DFT results

monoclinic ordered K$_{1.5}$Na$_{0.5}$Se$_{2}$O$_{5}$ (No. 6), in the unit cell of K$_{3}$NaS$_{4}$O$_{10}$ / SG4 / calculated energy band gap 2.02 eV
ReTiMoS6 (P3m1) / rVV10 / calculated energy band gap 0.00 eV
tetragonal CuNa$_{2}$RbSe$_{2}$ (No. 107) / hybrid DFT (HSE06) / calculated energy band gap 2.68 eV
tetragonal Hg$_{3}$BeS$_{4}$ (No. 121), +1% (001) biaxial strain / DFT (r2SCAN) / calculated energy band gap 0.80 eV
trigonal VMnInCl$_{6}$ (No. 149) / rMGGAC / calculated energy band gap 0.00 eV
monoclinic TaLaO$_{4}$ (No. 13) / DD-r2SCANH / calculated energy band gap 6.24 eV
Sc3GaO6 (Cmc21), at 12 GPa / hybrid DFT (HSE06) / calculated energy band gap 5.92 eV
monoclinic ordered Ba$_{0.25}$Ca$_{0.25}$Sr$_{0.5}$Au$_{2}$ (No. 12) / r2SCAN+D3(BJ)-ATM / calculated energy band gap 0.00 eV
monoclinic ordered Ta$_{0.25}$Nb$_{0.75}$S$_{2}$ (No. 12) / HISS / calculated energy band gap 0.00 eV
Ta3S2 (I4/mmm), on the lattice of V3S2 / rVV10 / calculated energy band gap 0.00 eV
trigonal Au$_{2}$Pd$_{3}$Mg (No. 164) / WC / calculated energy band gap 0.00 eV
Sr3VPO8 (R3m), at 10 GPa / hybrid DFT (HSE06) / calculated energy band gap 5.83 eV
trigonal Ag$_{2}$PbSe$_{2}$ (No. 164) / HSE12s / calculated energy band gap 1.02 eV
orthorhombic Mo$_{5}$Si (No. 65) / HISS / calculated energy band gap 0.00 eV
orthorhombic Ga$_{2}$SeTe$_{2}$ (No. 44), P = 2 GPa / HISS / calculated energy band gap 2.09 eV; vs experiment: Ga2SeTe2 (defect zincblende, vacancies without long-range order, F-43m) at ambient pressure: band gap 1.27 eV (optical transmission and reflectance)
orthorhombic NiSi (No. 59) / MS-B86bl / calculated energy band gap 0.00 eV; vs experiment: NiSi (Pnma): band gap 0 eV (metallic, no gap)
trigonal ordered AlAs$_{0.25}$P$_{0.75}$ (No. 156) / hybrid DFT (HSE06) / calculated energy band gap 2.46 eV
trigonal InHgRbBr$_{6}$ (No. 149) / r2SCAN+D3(BJ)-ATM / calculated energy band gap 2.68 eV
MgCd2Zn2S5 (Imm2) / hybrid DFT (HSE06) / calculated energy band gap 2.75 eV
tetragonal CdK$_{2}$GeS$_{4}$ (No. 82) / r2SCAN+SOC / calculated energy band gap 2.78 eV
tetragonal ordered Mg$_{0.5}$Zn$_{0.5}$SnAs$_{2}$ (No. 82), +2% (100) biaxial strain / hybrid DFT (HSE06) / calculated energy band gap 0.75 eV
trigonal ordered InP$_{0.5}$As$_{0.25}$Sb$_{0.25}$ (No. 156), -3% (0001) biaxial strain / r2SCANh+SOC / calculated energy band gap 0.47 eV
AlLuY2O6 (R-3), under biaxial strain of -1% in the (10-10) plane / hybrid DFT (HSE06) / calculated energy band gap 5.81 eV
trigonal ordered Ga$_{0.25}$Al$_{0.75}$N (No. 156), uniaxial strain ∥ [0001]: -1.2% / hybrid DFT (HSE06) / calculated energy band gap 4.85 eV; vs experiment: Ga0.25Al0.75N (alloy, P63mc): band gap 5.2 eV (film, doped, 295 K, photoluminescence)